ordered SrS0.25Se0.75 (space group R-3m) | DFT (PBEsol) | volume 29 Å³/atom
θ-Al2O3 (space group C2/m) | MACE-MPA-0+D3(BJ) (machine-learned potential) | volume 9 Å³/atom [observed: volume = 9.37 Å³/atom (diffraction)]
CdInEuSb2 (space group P3m1) | MACE-MPA-0 (machine-learned potential) | volume 32 Å³/atom
ordered Sn0.5Ge0.25Si0.25 (space group R3m) | PET-OMat-S (machine-learned potential) | volume 29 Å³/atom
ordered AlP0.2As0.8 (space group Imm2) | PET-OMat-S (machine-learned potential) | volume 23 Å³/atom
HfSSe (space group P3m1) | PBE+D3(BJ) | volume 23 Å³/atom
CuSiO3 (space group Cm) | DFT (PBEsol) | volume 10 Å³/atom [observed: CuSiO3 (R-3): volume = 15.50 Å³/atom (diffraction)]
TlAuSe2 (space group I-4m2) | DFT (PBEsol) | volume 24 Å³/atom
CoMnGe2 (space group P6/mmm) | DFT (PBEsol) | volume 14 Å³/atom
Co2BaAs2 (space group I4/mmm) | CHGNet 0.3.0 (machine-learned potential) | volume 20 Å³/atom
TiAg2BaSe4 (space group I222) | DFT (PBEsol) | volume 26 Å³/atom
BiNaTe2 (space group R-3m) | DFT (PBE) | volume 34 Å³/atom
AgTaO3 (space group R-3c) | MACE-MPA-0 (machine-learned potential) | volume 13 Å³/atom [observed: AgTaO3 (R3c): volume = 12.10 Å³/atom (diffraction)]
Zn3Hg2CdSe6 (space group Cm) | Stillinger-Weber (force field) | volume 25 Å³/atom
4H-Ge (space group P63/mmc) | MACE-MPA-0 (machine-learned potential) | volume 23 Å³/atom [observed: Ge (Fd-3m): volume = 22.63 Å³/atom (diffraction)]
YScSi2O7 (space group C2) | SevenNet-l3i5+D3(BJ) (machine-learned potential) | volume 12 Å³/atom
NbHfTe4 (space group P2/m) | r2SCAN+D3(BJ) | volume 28 Å³/atom
Nb2TaK3O9 (space group Cmmm) | DFT (PBEsol) | volume 13 Å³/atom
GeWO5 (space group Cm) | SevenNet-l3i5 (machine-learned potential) | volume 12 Å³/atom
CdO (space group Fm-3m) | r2SCAN meta-GGA | volume 13 Å³/atom [observed: volume = 12.94 Å³/atom (diffraction)]
ordered Ga0.2Al0.8As (space group R3m) | DFT (PBE) | volume 24 Å³/atom
MoWN (space group I-4m2) | r2SCAN meta-GGA | volume 12 Å³/atom
CrAlMo4N6 (space group R3) | PET-OMat-S (machine-learned potential) | volume 10 Å³/atom
GaInNSb (space group R3m) | r2SCAN meta-GGA | volume 22 Å³/atom